DFT results

Task: estimate the AM05+U+SOC result for BaNi3 [R-3m].
Answer: N(E) within ~0.2 eV of EF 0.930 states/eV per atom

Q: What does B3LYP+SOC give for Mg2Cd5STe6 [R3m] (+2.4% biaxial strain in the (0001) plane, other dimensions held)?
A: The calculated bandgap energy is 1.05 eV.

Task: estimate the DFT (PBEsol) result for CoPdSi2 [Pmc21].
Answer: ρ(300 K) 42.0 uOhm cm

Task: estimate the MEAM (force field) result for Mn3FeNi2 [P4/mmm] (-1.5% biaxial strain in the (110) plane).
Answer: volume per atom 11.6 Å³/atom

Task: estimate the BLYP result for HfZrO4 [I41/a].
Answer: calculated bandgap energy 4.11 eV

Q: What does DFT (PBEsol) give for CoAlGe [P4/nmm]?
A: The magnetization M is 0.13 Bohr magnetons per atom.

Q: What does PET-OMat-S (machine-learned potential) give for ZrTi2B6 [R-3m] (remark: without LO-TO splitting)?
A: The top zone-centre optical mode is 857 cm^-1.

Q: What does DFT (PBEsol) give for Ag2CuSiSSe3 [Cm]?
A: The volume per atom is 21.8 Å³/atom.

Task: estimate the AM05 result for Cu2HgZrSe2Te2 [Fmm2] (remark: doubtful: it includes the strain energy of another functional's geometry).
Answer: E_f -0.35 eV per atom

Task: estimate the MACE-MPA-0 (machine-learned potential) result for Rh4As4Te3S [Cm].
Answer: VRH shear modulus G 56.12 GPa, E_Hill 145.0 GPa, Poisson's ratio (Hill) 0.291, polycrystalline longitudinal elastic wave velocity vl 4.959 km s⁻¹, shear sound speed (polycrystalline) 2.690 km s⁻¹ and θD from the mean sound velocity 328.7 K

Q: What does PET-OMAD-S (machine-learned potential) give for WTaAl6 [C2/m]?
A: The VRH shear modulus G is 74.06 GPa, the E_Hill is 188.2 GPa, the Poisson's ratio (Hill) is 0.270, the polycrystalline longitudinal elastic wave velocity vl is 5.715 km s⁻¹, the shear sound speed (polycrystalline) is 3.206 km s⁻¹ and the θD from the mean sound velocity is 429.1 K.

Q: What does DFT (PBEsol) give for NaCuZnSnSe4 [I-4]?
A: The volume per atom is 25.2 Å³/atom.

Task: estimate the r2SCAN meta-GGA result for HfSiO4 (hafnium silicate) [I41/amd] (+1% uniaxial strain along [001]).
Answer: calculated minimum direct band gap 6.378 eV

Task: estimate the EAM (force field) result for Fe7Co [R-3m].
Answer: volume per atom 11.7 Å³/atom

Task: estimate the r2SCAN meta-GGA result for ordered PbS0.6Te0.4 [I-4m2] (remark: without LO-TO splitting).
Answer: top zone-centre optical mode 163 cm^-1

Q: What does DFT (PBEsol) give for LaNi2P2 [I4/mmm] (at 7.5 GPa)?
A: The ρλ product along [001] is 12.11 10⁻¹⁶ Ω m².

Q: What does DFT-LDA give for Tl2SeBr6 [I4/m]?
A: The volume per atom is 28.0 Å³/atom.

Q: What does HSE06 hybrid DFT give for Sr2IrCd [Cm] (+2.25% biaxial strain in the (001) plane)?
A: The minimum optical phonon frequency ω_min at the Γ point (imaginary modes negative) is 75.58 cm^-1.

Q: What does r²SCAN-L give for CaAgSb [F-43m]?
A: The harmonic average of the effective mass of holes over crystal directions is 0.088 m_e.
Experimentally, CaAgSb (Pnma) has a hole mass of 0.5 m_e (polycrystal, 323 K, Seebeck and Hall data).

Task: estimate the HSE06 hybrid DFT result for Mg3BN3 [P4/mmm] (+3% biaxial strain in the (001) plane).
Answer: volume per atom 11.2 Å³/atom
In the lab, unstrained Mg3BN3 (P63/mmc) shows a volume of 12.46 Å³/atom (diffraction).

Task: estimate the MACE-MPA-0+D3(BJ) (machine-learned potential) result for alpha-quartz germanium dioxide [P3121] (+2.25% shear strain between [1-100] and [11-20]).
Answer: E_strain 0.466 meV atom⁻¹ and shear component of the stress tensor 0.480 GPa

Task: estimate the B3PW91 result for InGa5As6 [Pmm2] (on the lattice of InGa5P6).
Answer: calculated minimum direct band gap 2.140 eV

Q: What does r2SCAN meta-GGA give for β-strontium cyanamide?
A: The volume per atom is 17.2 Å³/atom.
When SrCN2 (R-3m) is measured, the volume is 17.12 Å³/atom (293 K, diffraction).

Task: estimate the rVV10 result for InSiS3 [P-31m] (+0.5% biaxial strain in the (0001) plane).
Answer: E_strain 0.463 meV atom⁻¹ and mean in-plane stress σ∥ (positive = tensile) 0.698 GPa

Task: estimate the r2SCAN meta-GGA result for wurtzite cadmium selenide [P63mc] (-0.75% uniaxial strain along [11-20]).
Answer: mean transverse normal strain 0.272 %

Q: What does HSE06 hybrid DFT give for Fr2ZnF5 [P4/mmm] (+2% uniaxial strain along [110], other dimensions held)?
A: The calculated bandgap energy is 0.00 eV.

Task: estimate the rSCAN result for MgLaCu2Zn2 [P-3m1] (on the lattice of MgLaAu2Zn2).
Answer: N(E) within ~0.2 eV of EF 0.683 states/eV per atom

Q: What does DFT (PBEsol) give for Pb2SnS3 [Immm]?
A: The volume per atom is 25.0 Å³/atom.

Task: estimate the DFT-LDA result for V3SnN [Pm-3m] (remark: without LO-TO splitting).
Answer: top zone-centre optical mode 645 cm^-1

Q: What does HSE06 hybrid DFT give for SnGe4SSe4 [R3m] (-1% uniaxial strain along [0001])?
A: The calculated bandgap energy is 0.63 eV.

Q: What does EAM (force field) give for L12 Au3Cu (+2% biaxial strain in the (110) plane, other dimensions held)?
A: The E_strain is 14.71 meV atom⁻¹ and the mean in-plane stress σ∥ (positive = tensile) is 6.942 GPa.

Q: What does r2SCAN meta-GGA give for Ca2N2H [C2/c] (on the lattice of Ba2N2H)?
A: The N(E) within ~0.2 eV of EF is 0.605 states/eV per atom.